Crystal, Symmetry, Method, Remark, Calculated energy gap [eV], experiment
monoclinic Cu(IO3)2, "P2_1, #4", r2SCAN+rVV10, -, 1.38, -
monoclinic Ba2PrTaO6, "C2/m, #12", HSE06, 4f levels left out, 5.02, -
orthorhombic SrIBr, "Pnma, #62", vdW-DF3-opt2, -, 3.71, optical gap = 5.7 eV (78 K)
monoclinic KSiBO4, "C2, #5", r²SCAN, -, 5.51, -
cubic ErPdSb, "F-43m, #216", r2SCAN+rVV10, 4f levels left out, 0.26, "band gap = 0.28 eV (polycrystal, Arrhenius slope of high-temperature resistivity)"
FrScS2, C2/c, r²SCAN, -, 2.82, -
hexagonal NdBeSi, "P6_3/mmc, #194", PBE, 4f levels left out, 0.00, -
hexagonal BiCl3, "P6_3/m, #176", r²SCAN, -, 3.44, -